Computed values

Task: estimate the TPSS result for BePb3Te3S [R3m].
Answer: calculated minimum direct band gap 1.056 eV

Q: What does TM give for Ca3Lu3As2PS3 [Cm]?
A: The calculated minimum direct band gap is 1.219 eV.

Task: estimate the GLLB-SC result for monoclinic copper germanium sulfide ((100) biaxial strain, ε = -2%).
Answer: calculated minimum direct band gap 1.315 eV
As measured, unstrained Cu2GeS3 (Cc) has a band gap of 1.59 eV (exciton photoluminescence).

Q: What does GW (G0W0@r²SCAN) give for Si2H2Cl4 [P21/c]?
A: The calculated minimum direct band gap is 7.400 eV.

Task: estimate the HSE06+D3 result for alpha-krypton difluoride (under 1 GPa pressure).
Answer: calculated minimum direct band gap 5.484 eV

Q: What does HSE06@PBE give for Sr2SiCN4 [C2/m] ((001) biaxial strain, ε = -0.8%)?
A: The calculated minimum direct band gap is 2.767 eV.

Task: estimate the HSE06 result for B4P3Sb [Amm2].
Answer: calculated minimum direct band gap 1.218 eV

Q: What does PBEsol+D3 give for AlSnTe3 [P-31m]?
A: The calculated minimum direct band gap is 0.697 eV.

Q: What does mTASK give for PtC2O4 [P21/c]?
A: The calculated minimum direct band gap is 2.205 eV.

Q: What does HSE06 give for K2NaLaF6 [I4/m] ((001) biaxial strain, ε = -0.75%)?
A: The calculated minimum direct band gap is 8.372 eV.

Task: estimate the rev-vdW-DF2 result for sulfur (S) [P21/c] ((010) biaxial strain, ε = +1%).
Answer: calculated minimum direct band gap 2.126 eV

Q: What does HSE06 give for In2Sc3Ga2N7 [I4mm]?
A: The calculated minimum direct band gap is 1.544 eV.